With DFT-r2SCAN, we obtain for SrCu2(BO3)2 in I-42m a B/G ratio of 2.49, a longitudinal sound velocity vL of 5.44 km/s, a sound velocity vT (shear mode) of 2.78 km/s, a mean acoustic wave velocity of 3.12 km/s, a θD of 402 K and a lower limit of lattice thermal conductivity of 1.2 W/mK. When BaMnO3 (15R hexagonal perovskite, R-3m) is measured, the Debye temperature is 358 K (ceramic, calorimetric, relaxation calorimetry). With r²SCAN+U, we obtain for 9R-BaMnO3 in R-3m a B/G ratio of 1.74, a longitudinal sound velocity vL of 5.81 km/s, a sound velocity vT (shear mode) of 3.32 km/s, a mean acoustic wave velocity of 3.69 km/s, a θD of 467 K and a lower limit of lattice thermal conductivity of 1.3 W/mK. Calculations on La2Pd3CuGa4 in P-4m2 with DFT-r2SCAN yield a 3d orbital population per Cu atom (occupied states) of 9.7, an occupied Cu 3d band centre relative to EF of -3.14 eV, a 4s orbital population per Ga atom (occupied states) of 1.2, an occupied Ga 4s band centre relative to EF of -6.49 eV, a 4p orbital population per Ga atom (occupied states) of 2.1 and an occupied Ga 4p band centre relative to EF of -2.57 eV. With r²SCAN+rVV10, we obtain for DyZrSb in I4/mmm a N_5d(EF) of Dy in states/(eV·Dy atom) of 1.12, a N_4d(EF) of Zr in states/(eV·Zr atom) of 1.10, a N_5s(EF) of Sb in states/(eV·Sb atom) of 0.012 and a N_5p(EF) of Sb in states/(eV·Sb atom) of 0.097. Calculations on Na2AuSn3 in P63/mmc with DFT-r2SCAN yield a mean net atomic charge of Na from Bader analysis of 0.83 e, a mean net atomic charge of Au from Bader analysis of -0.92 e and a mean net atomic charge of Sn from Bader analysis of -0.25 e. Calculations on Au5Zn3In in P63/mcm with DFT-r2SCAN yield a product of resistivity and electron mean free path along the least favourable axis of 14.0 ×10⁻¹⁶ Ω m². With DFT-r2SCAN, we obtain for Ag5Pb2O6 in P-31m an Ag–O nearest-neighbor distance of 2.12 Å and a Pb–O nearest-neighbor distance of 2.24 Å. Calculations on SrPd4P2 in Cmmm with DFT-r2SCAN yield an unscreened Drude plasma energy of 3.95 eV, a smallest principal Drude plasma energy ħω_p of 3.72 eV, a lowest plasmon excitation energy of 13.99 eV, a localized surface plasmon resonance quality factor −ε1/ε2 at 633 nm of 0.11, a solar absorptance of an opaque sample of 42 % and a T_vis of a 10 nm film of 33 %. With DFT-r2SCAN, we obtain for Ti3P in I-4 a width of the photon-energy range with hyperbolic dispersion of 0.00 eV and an avg. Im ε_inter for λ from 800 to 2500 nm of 45. With r²SCAN+rVV10, we obtain for Cs2PbNpS4 in P2/m an effective mass of electrons of 12.00 m_e. Calculations on 193Ir Mössbauer spectroscopy of Y3Mg7Ir4 in C2/m with DFT-r2SCAN yield an average Mössbauer isomer shift (IS) referenced to iridium metal of 1.78 mm/s. Calculations on Sm5Nb2O12 in C2/m with r²SCAN shifted to the HSE06 gap yield a refractive index at 589 nm for light polarized along b of 1.36, a nc(589 nm) of 1.63 and an index of refraction for 589 nm light polarized perpendicular to the bc-plane of 2.16.